Simulation summary

Q: What does PET-OMat-S (machine-learned potential) give for monoclinic Ta2ScLaS8 (Cm)?
A: The average volume per atom is 25 Å³/atom.

Q: What does SevenNet-0 (machine-learned potential) give for rhombohedral Cd2SeTe (R-3m)?
A: The average volume per atom is 26 Å³/atom.

Task: estimate the GGA-PBE result for orthorhombic Sn8AgPd (C222).
Answer: average volume per atom 26 Å³/atom

Task: estimate the GGA-PBE result for Mn2HgTe3 (I-4m2) (spins alternating (110) planes).
Answer: average volume per atom 33 Å³/atom

Q: What does GGA-PBEsol give for monoclinic Al5Ga3Sr2 (P2)?
A: The average volume per atom is 21 Å³/atom.

Q: What does GGA-PBEsol give for orthorhombic RuNbO4 (Cmmm) (+1% biaxial strain in the (010) plane)?
A: The average volume per atom is 11 Å³/atom.

Q: What does r²SCAN give for hexagonal Ga2La (P6/mmm)?
A: The average volume per atom is 24 Å³/atom.
Experimentally, it has a volume of 23.71 Å³/atom (diffraction).

Q: What does MACE-MPA-0 (machine-learned potential) give for Sn3Si5 (P-43m) (-1.2% uniaxial strain along [111])?
A: The average volume per atom is 26 Å³/atom.

Q: What does GGA-PBE give for Pb2ScTaO6 (P4/mmm) (at 2 GPa)?
A: The average volume per atom is 14 Å³/atom.

Task: estimate the GGA-PBEsol result for rhombohedral TiSrO3 (R3m).
Answer: average volume per atom 12 Å³/atom
Measurements on TiSrO3 (Pm-3m) find a volume of 11.91 Å³/atom (diffraction).

Q: What does r²SCAN give for cubic K2SeBr6 (Fm-3m) (-1% uniaxial strain along [111])?
A: The average volume per atom is 32 Å³/atom.
In experiments on unstrained K2SeBr6 (Fm-3m), the volume is 30.91 Å³/atom (diffraction).

Task: estimate the r²SCAN result for trigonal TiCs2F6 (P-3m1) (-2.4% uniaxial strain along [1-100]).
Answer: average volume per atom 18 Å³/atom
Measurements on unstrained TiCs2F6 (P-3m1) find a volume of 18.59 Å³/atom (295 K, diffraction).

Task: estimate the MACE-MPA-0 (machine-learned potential) result for monoclinic Ta2YLaO8 (P2).
Answer: average volume per atom 13 Å³/atom

Task: estimate the PET-OMat-S (machine-learned potential) result for orthorhombic Co12NbTi3 (Cmmm) (-1.5% biaxial strain in the (010) plane).
Answer: average volume per atom 11 Å³/atom

Task: estimate the GGA-PBE result for orthorhombic Ta2LiAgO6 (Cmmm).
Answer: average volume per atom 12 Å³/atom

Q: What does LDA give for tetragonal Pb2BaSrS6 (I-42m) (at 1 GPa)?
A: The average volume per atom is 27 Å³/atom.

Task: estimate the LDA result for Ag (Fm-3m).
Answer: average volume per atom 16 Å³/atom
In experiments on it, the volume is 17.05 Å³/atom (293 K, diffraction).

Task: estimate the GGA-PBE result for monoclinic SnSiO4 (C2) (at 3 GPa).
Answer: average volume per atom 16 Å³/atom

Task: estimate the GGA-PBE result for tetragonal Ga3RuMn (P-4c2).
Answer: average volume per atom 16 Å³/atom

Q: What does r²SCAN give for tetragonal Hf2BiKO6 (P4/mmm)?
A: The average volume per atom is 14 Å³/atom.

Task: estimate the PET-OMAD-S (machine-learned potential) result for tetragonal Al2Ga2PAs3 (P-4m2) (-0.5% biaxial strain in the (001) plane).
Answer: average volume per atom 22 Å³/atom

Task: estimate the revPBE+D3(BJ) result for orthorhombic AlGa3As4 (Amm2).
Answer: average volume per atom 23 Å³/atom

Q: What does WC give for rhombohedral Sn2Cu3Ni3 (R3m)?
A: The average volume per atom is 13 Å³/atom.

Q: What does GGA-PBEsol give for In2AlP3 (P3m1)?
A: The average volume per atom is 24 Å³/atom.